Computed values

[B3LYP] AuCu3-type TmPt₃: V/N = 17.6 Å3/atom [observed: volume = 16.48 Å³/atom (diffraction)]
[r2SCAN] C15 ScCo₂: lattice parameter along the a axis = 6.889 Å [observed: a = 6.89 Å (diffraction)]
[revPBE] tetragonal Nb₅Ge₃: enthalpy of formation = -0.47 eV/atom
[AM05] PbF2 (Fm-3m): elastic stiffness constant C33 = 108 GPa, elastic stiffness constant C44 = 21.4 GPa, elastic stiffness constant C66 = 21.4 GPa [observed: C44 = 24.54 GPa (cubic, single crystal, 300 K)]
[PBE] CdSb (Pbca, orthorhombic): lattice parameter along the a axis = 6.594 Å, lattice constant b = 8.415 Å, cell parameter along the c axis = 8.725 Å [observed: a = 6.471, b = 8.253, c = 8.526 Å (quoted from Almin, on the paper's own axes)]
[LC-ωPBE] 2H-MoSe₂, at the r2SCAN+rVV10 geometry: computed smallest valence-to-conduction band separation at the same k-point = 5.55 eV [observed: smallest direct gap = 1.57 eV (300 K, A exciton transition energy, exciton binding not added)]
[AM05] InSb2S4Cl (C2/m): lattice parameter along the a axis = 20.293 Å, lattice constant b = 3.842 Å, cell parameter along the c axis = 11.823 Å, unit-cell angle β = 120.21 deg [observed: a = 19.877, b = 3.852, c = 11.484 Å (293 K, X-ray diffraction, on the paper's own axes)]
[r²SCAN with its own U and V] FeOCl (Pmmn, orthorhombic), r2SCAN+U+rVV10 relaxed structure: local spin moment on Fe = 3.95 μ_B